According to r2SCAN+rVV10, NiPd4Ru4 (space group I4/mmm) (uniaxial strain ∥ [001]: +3%) has an average DOS within approximately ±0.2 eV of the Fermi level of 1.464 states/eV per atom.

At the DFT-PBEsol level, NiFe5Mn (space group R3m) (remark: doubtful) shows an average DOS within approximately ±0.2 eV of the Fermi level of 1.415 states/eV per atom, a spin polarization P close to the Fermi level of 3.25 % and a maximum atom-resolved spin moment of 1.585 μ_B.

At the rMS-RPBEl level, InPd2Sr (space group Pmma) (+2% equibiaxial strain in (001)) shows an average DOS within approximately ±0.2 eV of the Fermi level of 0.410 states/eV per atom.

According to OFR2, BiInAu3 (space group P3m1) (+1% equibiaxial strain in (0001)) has an average DOS within approximately ±0.2 eV of the Fermi level of 0.335 states/eV per atom and a half-trace of the in-plane stress tensor (compression negative) of 1.103 GPa.

According to DFT (LDA), Sb2Se5 (space group C2/m) (in the As2Se5 lattice) has an average DOS within approximately ±0.2 eV of the Fermi level of 0.163 states/eV per atom.

According to DFT-r2SCAN, Pb2GeSi (space group R3m) (in the Sn2GeSi lattice) has an average DOS within approximately ±0.2 eV of the Fermi level of 0.176 states/eV per atom.

At the rMS-RPBEl level, Ga2AlAgBa (space group Imm2) (in the BaAgInGa2 lattice) shows an average DOS within approximately ±0.2 eV of the Fermi level of 0.422 states/eV per atom.

According to DFT-r2SCAN, Al6CuPtRu (space group P4mm) has an average DOS within approximately ±0.2 eV of the Fermi level of 0.367 states/eV per atom.

According to r2SCAN+rVV10, MgZr2Mo (space group P4/mmm) has an average DOS within approximately ±0.2 eV of the Fermi level of 0.884 states/eV per atom and a mean Fermi velocity ⟨vF⟩ of 3.436 10⁵ m/s.

At the LDA (VWN) level, L12 Pb3U (remark: not the ground state) shows an average DOS within approximately ±0.2 eV of the Fermi level of 2.635 states/eV per atom, a mean Fermi velocity ⟨vF⟩ of 1.494 10⁵ m/s, a spin polarization P close to the Fermi level of 67.61 % and a maximum atom-resolved spin moment of 2.207 μ_B. Measurements on Pb3U (Pm-3m) find an ordered moment of 1.7 μB (for U, roughly).

At the DFT (LDA) level, ZrVCN (space group P4mm) (in the TiZrCN lattice) shows an average DOS within approximately ±0.2 eV of the Fermi level of 0.566 states/eV per atom.

According to DFT-r2SCAN, BiGaSe2Te (space group P3m1) (ε_biax = +1.6% in the (0001) plane, all other strains zero) has an average DOS within approximately ±0.2 eV of the Fermi level of 0.047 states/eV per atom.

According to DFT (LDA), V2Fe2PtNi3 (space group I4mm) (on the lattice of Mn2Fe2PtNi3) has an average DOS within approximately ±0.2 eV of the Fermi level of 0.886 states/eV per atom, a spin polarization P close to the Fermi level of -2.56 % and a maximum atom-resolved spin moment of 2.261 μ_B.

According to PBEsol+SOC, RhNi2Sn (space group P4/mmm) has an average DOS within approximately ±0.2 eV of the Fermi level of 1.091 states/eV per atom, a maximum atom-resolved spin moment of 0.184 μ_B and a max. abs. orbital moment on a single atom of 0.016 μ_B.

At the BEEF-vdW level, Ga2Cu3Pt3 (space group Pmmm) (in the Ag3Cu3Ga2 lattice) shows an average DOS within approximately ±0.2 eV of the Fermi level of 0.293 states/eV per atom.

At the rev-vdW-DF2 level, SiTe (space group Imma) shows an average DOS within approximately ±0.2 eV of the Fermi level of 0.180 states/eV per atom and a mean Fermi velocity ⟨vF⟩ of 3.628 10⁵ m/s.

According to r2SCAN+SOC, GaAl3Pd2Sc3 (space group P-6) has an average DOS within approximately ±0.2 eV of the Fermi level of 0.546 states/eV per atom.

According to MGGAC, Zn5NiPdSr (space group Imm2) has an average DOS within approximately ±0.2 eV of the Fermi level of 0.445 states/eV per atom.

At the rVV10 level, PtTi2Te6 (space group C2/m) (external pressure of 6 GPa) shows an average DOS within approximately ±0.2 eV of the Fermi level of 0.627 states/eV per atom.

According to DFT-PBEsol, Ni3Se2 (space group Cmcm) (on the lattice of Ni3S2) has an average DOS within approximately ±0.2 eV of the Fermi level of 0.636 states/eV per atom.

According to mBEEF, Ni3Fe (space group I4/mmm) (in the FePd3 lattice) has an average DOS within approximately ±0.2 eV of the Fermi level of 0.782 states/eV per atom, a mean Fermi velocity ⟨vF⟩ of 3.190 10⁵ m/s, a spin polarization P close to the Fermi level of -60.04 % and a maximum atom-resolved spin moment of 3.368 μ_B. When unstrained Ni3Fe (Pm-3m) is measured, the ordered moment is 2.75 μB (for Fe, neutron diffraction).

According to OFR2, SrMg6As2 (space group P4/mmm) (at 3 GPa) (remark: doubtful) has an average DOS within approximately ±0.2 eV of the Fermi level of 0.415 states/eV per atom.

At the TM level, Cu3AgMo2Nb2 (space group P4mm) (+0.8% equibiaxial strain in (001)) shows an average DOS within approximately ±0.2 eV of the Fermi level of 0.785 states/eV per atom.

At the LAK level, WSi3C4 (space group R3m) shows an average DOS within approximately ±0.2 eV of the Fermi level of 0.203 states/eV per atom.

At the SCAN level, Sr2HfTiSe6 (space group P4mm) (at 1.5 GPa) shows an average DOS within approximately ±0.2 eV of the Fermi level of 0.135 states/eV per atom.

According to PBEsol+SOC, AlNi5 (space group P4/mmm) has an average DOS within approximately ±0.2 eV of the Fermi level of 1.203 states/eV per atom, a maximum atom-resolved spin moment of 0.492 μ_B and a max. abs. orbital moment on a single atom of 0.036 μ_B.

According to TPSS, Cu4STe3 (space group P4mm) has an average DOS within approximately ±0.2 eV of the Fermi level of 0.572 states/eV per atom.

According to SCAN, Y4SiGeTe2 (space group Cmmm) has an average DOS within approximately ±0.2 eV of the Fermi level of 0.216 states/eV per atom.

At the r2SCAN+rVV10 level, TiSe2 (space group P63mc) (external pressure of 4 GPa) shows an average DOS within approximately ±0.2 eV of the Fermi level of 0.295 states/eV per atom.

According to DFT-r2SCAN, Mn2C (space group I4/mcm) (remark: doubtful) has an average DOS within approximately ±0.2 eV of the Fermi level of 0.560 states/eV per atom.

At the vdW-DF-cx level, epsilon-Ti2N (space group P42/mnm) (uniaxial strain ∥ [001]: -4.5%, transverse dimensions constant) shows an average DOS within approximately ±0.2 eV of the Fermi level of 0.464 states/eV per atom.

At the SCAN level, AlCuAgLu (space group F-43m) shows an average DOS within approximately ±0.2 eV of the Fermi level of 0.350 states/eV per atom and a mean Fermi velocity ⟨vF⟩ of 7.029 10⁵ m/s.